Simulation summary

LaAgOTe in P3m1 by PBE => ΔE$_{f}$ -1.49 eV atom⁻¹
SnPtS$_{2}$Se$_{2}$, sheet by r2SCAN => computed band gap E$_{g}$ 1.11 eV
SrCaPBr in P4/mmm, tetragonal by PET-MAD-S 1.6 (machine-learned potential) => bulk elastic modulus 42 GPa
ZrVN$_{2}$ in P$\bar{3}$m1, trigonal by PBE (remark: doubtful) => ΔE$_{f}$ -1.07 eV atom⁻¹
V$_{4}$S$_{3}$Se$_{2}$Te$_{3}$ in P3m1, trigonal, lattice parameters set to Mo$_{4}$S$_{3}$Se$_{2}$Te$_{3}$ values by PBE+D3(BJ) => net magnetic moment μ 0.29 μ_B/atom
rock-salt AgCl in Fm-3m by PET-MAD-S 1.6+D3(BJ) (machine-learned potential) => V/N 20.9 Å^3/atom; vs measured: volume 21.33 Å³/atom (diffraction)
rock-salt LiI, biaxially strained by -1% in the (001) plane by PBEsol (remark: without LO-TO splitting) => highest-frequency Γ mode without LO–TO splitting 181 cm-1; vs measured: LiI (Fm-3m): highest zone-centre phonon 144 cm⁻¹ (film, far-infrared transmission)
rock-salt TiN by LDA => near-Fermi-level density of states (DOS, window half-width ≈ 0.2 eV) 0.425 states/eV per atom, mean carrier speed at the Fermi energy 7.008 10⁵ m/s
Ir$_{2}$Pd$_{4}$Ge$_{2}$Si in Pm, monoclinic by PBE => ρ 11.85 g/cc, mean nearest-neighbour (NN) spacing 2.435 Å, a-axis lattice constant 6.123 Å, lattice parameter b 3.807 Å, unit cell dimension c 6.397 Å, angle between the a and c axes of the conventional cell 112.5 degrees
Ga$_{3}$P$_{2}$As in Imm2, orthorhombic by LDA => V/N 20.8 Å^3/atom
VN in Fm$\bar{3}$m, cubic, lattice parameters set to NbN values by PBE => mean nearest-neighbour (NN) spacing 2.212 Å, average of the 6 shortest interatomic distances from the V site 2.212 Å
Ag in Fm$\bar{3}$m, cubic, at p = 6 GPa by PBE+D3(BJ) => near-Fermi-level density of states (DOS, window half-width ≈ 0.2 eV) 0.255 states/eV per atom, mean carrier speed at the Fermi energy 14.43 10⁵ m/s, free-carrier plasma energy averaged over all directions 9.390 eV, product of resistivity and electron mean free path, averaged over directions 8.158 10⁻¹⁶ Ω m²; vs measured: Ag (Fm-3m) at ambient pressure: plasma energy 9.2 eV (Drude plasma energy)
rock-salt RbF in Fm-3m by PBEsol => computed band gap E$_{g}$ 5.38 eV; vs measured: optical gap 9.5 eV (lowest absorption peak)
Ge$_{13}$Si in R3m, rhombohedral, biaxially strained by +1.5% in the (10$\bar{1}$0) plane by PBEsol0 => computed E$_{g}$^dir 1.112 eV
Fe$_{3}$SiO$_{5}$ in Pmn2$_{1}$, orthorhombic by PBE+U => highest spin moment of any atom 3.740 μB
ordered Si$_{0.25}$Ge$_{0.75}$O$_{2}$ in C2, monoclinic by LDA => hole effective mass (harmonic mean over directions) 2.504 m_e
ordered Zn$_{0.5}$Cd$_{0.5}$Se in P3m1, trigonal, biaxially strained by +1.2% in the (0001) plane by PBE => a-axis lattice constant 4.249 Å, unit cell dimension c 13.77 Å, ρ 5.179 g/cc, mean nearest-neighbour (NN) spacing 2.556 Å, minimum first-shell distance around Zn 2.484 Å, d$_{max}$ from Zn to its first coordination shell 2.563 Å
NiCu in Pm$\bar{3}$m, cubic by revPBE => V/N 11.7 Å^3/atom
GdPt$_{2}$P$_{2}$ in P4/nmm, tetragonal by PBE+U => V/N 17.5 Å^3/atom
ordered Cd$_{0.5}$Zn$_{0.5}$Te in R3m, rhombohedral, biaxially strained by -1% in the (0001) plane by PET-OMat-S (machine-learned potential) => lowest optical phonon frequency at Γ (imaginary shown as negative) 33.54 cm-1
TiAg in Pm-3m by EAM (force field) => single-crystal elastic constant C11 121.7 GPa, single-crystal elastic constant C12 125.7 GPa, single-crystal elastic constant C44 70.58 GPa
InGa3AlPAs4 in Cm by r2SCAN => ΔE$_{f}$ -0.48 eV atom⁻¹
Cr$_{3}$GaB$_{4}$ in Pmmm, orthorhombic by PBE+rVV10L => near-Fermi-level density of states (DOS, window half-width ≈ 0.2 eV) 0.568 states/eV per atom
ordered HfS$_{1.2}$Se$_{0.8}$ in P3m1, trigonal, biaxially strained by +2% in the (0001) plane by PBE+D3(BJ) => computed band gap E$_{g}$ 0.45 eV; vs measured: unstrained HfS1.2Se0.8 (alloy, CdI2-type layered hexagonal, P-3m1): band gap 1.66 eV (300 K, optical absorption)
In$_{4}$B$_{2}$P$_{3}$Sb$_{3}$ in P3m1, trigonal by HSE06 (remark: doubtful: the step to a band edge, which was taken from another method's bands, may not hold here) => computed band gap E$_{g}$ 0.00 eV
ordered Ge$_{0.5}$Si$_{0.5}$O$_{2}$ in Cmmm, orthorhombic, uniaxially strained by +2% along [100], zero transverse strain by PBEsol => computed band gap E$_{g}$ 2.84 eV
B1 BaS by PBEsol => V/N 31.9 Å^3/atom; vs measured: volume 32.58 Å³/atom (diffraction)
GeSn$_{2}$N$_{4}$ in Pm, monoclinic by r2SCAN (remark: doubtful: it includes the strain energy of another functional's geometry) => ΔE$_{f}$ 0.14 eV atom⁻¹
Zn$_{3}$SSe$_{2}$ in I$\bar{4}$m2, tetragonal by PBE0 => computed E$_{g}$^dir 3.408 eV
Ru$_{2}$SnSeS$_{2}$ in Pc, monoclinic, uniaxial strain ε = +2% along [010] by PBEsol => E$_{strain}$ 5.195 meV per atom, uniaxial stress (tension positive) 4.848 GPa
fluorite-type LuH$_{2}$ in Fm$\bar{3}$m, cubic, biaxially strained by -0.75% in the (110) plane by r2SCAN => lowest optical phonon frequency at Γ (imaginary shown as negative) 980.0 cm-1
W$_{3}$Ta$_{3}$PtAg in Pmmm, orthorhombic by r2SCAN => near-Fermi-level density of states (DOS, window half-width ≈ 0.2 eV) 0.733 states/eV per atom